First-principles data

Task: estimate the DFT-LDA result for ZnRu₂V [#123] (uniaxially strained by -1.5% along [110]).
Answer: V/N 13 A^3/atom

Q: What does SCAN0 give for CuBS₂ [#4]?
A: The calculated Eg^dir is 2.692 eV.
In the lab, CuBS2 (I-42d) shows an optical gap of 3.61 eV (at an unstated temperature, by diffuse reflectance, on a powder).

Task: estimate the vdW-DF-C09 result for NaInS2 [P-3m1].
Answer: calculated band gap Eg 1.9 eV
In the lab, NaInS2 (R-3m) shows a band gap of 2.3 eV.

Q: What does r2SCAN meta-GGA give for WMgSe₄ [#13]?
A: The density of states N(E) averaged over approximately EF ± 0.4 eV is 0.217 states/eV per atom.

Q: What does r2SCAN meta-GGA give for wolframite-type nickel molybdate (uniaxially strained by -1.2% along [100]) (remark: not the ground state)?
A: The calculated band gap Eg is 1.3 eV.
In experiments on unstrained NiMoO4 (P2/c), the band gap is 1.7 eV (polycrystal, 295 K, optical reflectance edge).

Q: What does r2SCAN meta-GGA give for NbWRu6Si4 [I4/mmm] (-0.5% uniaxial strain along [001])?
A: The V/N is 13 A^3/atom.

Q: What does DFT (PBEsol) give for Cd₇S₅Te₂ [#160] (remark: doubtful)?
A: The lattice thermal conductivity κL along c at 300 K is 2.524 W m-1 K-1.

Task: estimate the SevenNet-0 (machine-learned potential) result for HfTiWPd [P4mm].
Answer: arithmetic mean of the Voigt and Reuss shear moduli 18.54 GPa, aggregate Young's modulus Y (VRH) 53.63 GPa, c11 192.8 GPa, c12 158.4 GPa, c13 158.9 GPa and c33 173.6 GPa

Q: What does HSE06 hybrid DFT give for SiC (silicon carbide) [#156] (+3% equibiaxial strain in (112̄0))?
A: The calculated Eg^dir is 3.641 eV, the strain energy per atom is 32.47 meV per atom and the mean in-plane stress (negative in compression) is 16.10 GPa.
Measurements on unstrained SiC (cubic, F-43m) find a smallest direct gap of 6.0 eV (300 K).

Task: estimate the r2SCAN meta-GGA result for AlZn₂AgSeS₃ [#8].
Answer: ρ_calc 4.327 g cm⁻³, mean nearest-neighbour (NN) spacing 2.330 Å, a 7.913 Å, lattice constant b 7.941 Å, lattice parameter c 6.641 Å and interaxial angle β in the conventional cell 125.8 °

Task: estimate the r2SCAN meta-GGA result for Ti₄GeSiC₂ [#187].
Answer: enthalpy of formation -0.9 eV/atom

Q: What does r2SCAN meta-GGA give for Al5P2As2Bi [R3m]?
A: The a is 4.041 Å, the lattice parameter c is 49.83 Å, the ρ_calc is 3.928 g cm⁻³, the mean nearest-neighbour (NN) spacing is 2.438 Å, the minimum distance from Al to its nearest neighbors is 2.367 Å and the longest Al bond length in the first coordination shell is 2.716 Å.

Task: estimate the r2SCAN+D3(BJ)-ATM+SOC result for Pt4Pd3Si [I4/mmm].
Answer: density of states N(E) averaged over approximately EF ± 0.2 eV 0.899 states/eV per atom

Task: estimate the PET-OMat-S (machine-learned potential) result for Rh₄NbSc [#216].
Answer: arithmetic mean of the Voigt and Reuss shear moduli 89.97 GPa, aggregate Young's modulus Y (VRH) 234.9 GPa, c11 291.5 GPa, c12 156.2 GPa, c44 108.9 GPa and isotropic Poisson ratio (VRH) 0.305

Task: estimate the HLE17 result for AlInO₃ [#31] (remark: doubtful).
Answer: harmonic mean of the directional hole effective masses 3.540 m_0

Q: What does HSE06 hybrid DFT give for PtNiRu₂O₈ [#71]?
A: The net spin moment is 0.2 Bohr magnetons per atom.